First-principles data

We ran HSE on ordered Mg0.8Hg0.2S (Cmc21, no. 36) and found that its atomic volume is 23.3 Å³/atom.
When Hf4C3N (Pm-3m) is calculated with r²SCAN, the atomic volume is 12.2 Å³/atom.
When ScZrRu2 (Fm-3m, no. 225) is calculated with r²SCAN, the atomic volume is 16.8 Å³/atom.
When Ca3Sb2 (Ia-3, no. 206) is calculated with HSE, the atomic volume is 39.4 Å³/atom.
We ran r²SCAN on HfZrB4 (Pmmm) and found that its atomic volume is 10.1 Å³/atom.
We ran r²SCAN+rVV10 on SrGeSe2 (Pmc21) and found that its atomic volume is 25.9 Å³/atom.
We ran r²SCAN on D03 Ta3W (Fm-3m) and found that its atomic volume is 17.4 Å³/atom.
When Ni5O8 (R-3m, no. 166) is calculated with r²SCAN+U, the atomic volume is 10.2 Å³/atom.
When ErBiTe3 (R3m, no. 160) is calculated with r²SCANh, the atomic volume is 35.0 Å³/atom.
When Mo2Si (P-31m, no. 162) is calculated with r²SCAN, the atomic volume is 17.6 Å³/atom.
When Sr2Ag3In (Cm) is calculated with r²SCAN, the atomic volume is 26.6 Å³/atom.
When Sc3As2Se (Immm, no. 71) is calculated with r²SCAN, the atomic volume is 20.5 Å³/atom.
We ran GGA-PBEsol on SrZn2O3 (Cmc21, no. 36) and found that its atomic volume is 14.0 Å³/atom.
We ran r²SCAN+rVV10 on K4BeAs2 (R-3m) and found that its atomic volume is 33.6 Å³/atom. When it is measured, the volume is 34.33 Å³/atom (diffraction).
We ran r²SCAN on CoHf2N2 (I4/mmm, no. 139) and found that its atomic volume is 11.7 Å³/atom.
We ran r²SCAN on SrCu2As2 (C2/m) and found that its atomic volume is 18.8 Å³/atom.